First-principles data

crystal & symmetry & case & theory & remark & result & measured \\
\hline
K$_{6}$O$_{2}$ClBr & Cmmm & - & DFT (LDA) & doubtful: it includes the strain energy of another functional's geometry & formation energy -1.57 eV per atom & - \\
In2S2Se & R-3m & - & DFT (LDA) & - & isotropic shear modulus μ (Hill approximation) 27.87 GPa; E$_{Hill}$ 70.57 GPa; C11 126.3 GPa; C12 44.90 GPa; C13 29.32 GPa & - \\
KPrS$_{2}$ & R$\bar{3}$m & biaxially strained by +0.8% in the (0001) plane & vdW-DF2 & - & calculated bandgap 0.00 eV & - \\
Co$_{3}$Ni & R$\bar{3}$m & biaxially strained by -3% in the (0001) plane & DFT (LDA) & - & magnetic moment per atom 1.28 Bohr magnetons per atom & - \\
cadmium metaborate & I4/m & uniaxially strained by -1.2% along [001] & DFT-PBEsol & - & reciprocal of the direction-averaged inverse hole effective mass 1.464 m_0; strain-induced change in total energy 1.992 meV/atom; uniaxial stress (tension positive) -4.670 GPa & - \\
ordered InTe$_{0.5}$Se$_{0.5}$ & P$\bar{6}$m2 & - & HSE06+D3 & - & lowest optical-branch frequency at the BZ center (negative for an imaginary mode) 16.18 cm-1 & - \\
RuCu2O2F4 & C2/m & - & SOGGA11-X & - & calculated bandgap 3.00 eV & - \\
Ge2Te5 & C2/m & - & SCAN & - & V/N 32.2 Å³/atom & - \\
Au$_{3}$AlSbBi & P2$_{1}$/m & - & DFT-HSE06 & doubtful: it includes the strain energy of another functional's geometry & formation energy -0.10 eV per atom & - \\
Sc6WO12 & R-3 & +2.4% biaxial strain in the (0001) plane, other dimensions held & DFT-r2SCAN & doubtful & reciprocal of the direction-averaged inverse hole effective mass 5.150 m_0 & - \\
C$_{5}$H$_{9}$NO$_{3}$S & P1 & at 3 GPa & PET-OMat-S+D3(BJ) (machine-learned potential) & - & V/N 7.9 Å³/atom & C5H9NO3S (P1) at ambient pressure: volume = 9.70 Å³/atom (298 K, diffraction) \\
Y2OS2 & P4/nmm & - & TASK & - & electron effective mass m* 0.41 m_0 & - \\